Computed values

crystal	symmetry	system	method	remark	E_form [eV atom⁻¹]	observed
CdCl2	R-3m	-	r2SCAN+D3(BJ)	-	-1.38	formation enthalpy = -93.6 kcal/mol, or -1.35 eV/atom (CdCl2 type, 298 K)
PtS2	P-3m1	two-dimensional (2D) nanosheet, 1 layer thick	rVV10	doubtful: it includes the strain energy of another functional's geometry	-0.35	-
ordered AlP0.5As0.5	Pmn21	-	PBEsol	-	-0.50	-
rock-salt ScN	Fm-3m	-	PBEsol	-	-2.09	formation enthalpy = -68 kcal/mol (298 K)
CrB-type CaSi	-	-	PW91	doubtful: it includes the strain energy of another functional's geometry	-0.56	formation enthalpy = -99.21 kJ/mol (powder, 298 K, Knudsen effusion mass spectrometry and microbalance)
TiNiGe	Pnma	-	PBEsol	doubtful: it includes the strain energy of another functional's geometry	-0.73	-
Pt2Mo-type MoNi2	Immm	-	PBEsol	-	-0.11	-
LiCo3Fe3Ge4	R3m	-	PBE	-	-0.19	-
α-NaFeO2-type SrHfN2	R-3m	-	PET-MAD-S 1.6 (machine-learned potential)	-	-1.65	-
Rb2Au2I3Cl3	P1	-	PBEsol	-	-0.95	-
Cs3KBr4	Im-3m	-	SevenNet-l3i5 (machine-learned potential)	-	-1.81	-
ScAlO3	R3c	-	MS2	doubtful: it includes the strain energy of another functional's geometry	-3.46	-
AlB3N2P2	Imm2	-	PET-OMat-S (machine-learned potential)	-	-0.27	-
GeC3Si6	Cm	-	PBEsol	-	0.28	-
W2MoS3Se3	Cm	two-dimensional (2D) nanosheet, 1 layer thick	MACE-MPA-0+D3(BJ) (machine-learned potential)	-	-0.68	-
MoSn2	P6222	-	MACE-MPA-0 (machine-learned potential)	-	0.22	-
TaMo4	Fmmm	-	SevenNet-l3i5 (machine-learned potential)	-	-0.08	-
W2MoS4Se2	Cm	-	PBE+D3(BJ)	-	-0.84	-
TaPO5	P4/nmm	-	PBEsol	-	-2.66	-
LaThIr6B4	P6/mmm	-	optB88-vdW	doubtful: it includes the strain energy of another functional's geometry	-0.66	-
ZrMo2O8	P-3m1	-	r2SCAN+rVV10	doubtful: it includes the strain energy of another functional's geometry	-2.58	-
MgPb	R-3m	-	PET-MAD-S 1.6 (machine-learned potential)	doubtful: it relaxed to a cell whose proportions differ from the given one's by over 8%	-0.08	-
YAl4N5	I4/m	-	LDA	doubtful: it includes the strain energy of another functional's geometry	-1.54	-
CsRbW4O12	F-43m	-	PBEsol	-	-2.22	-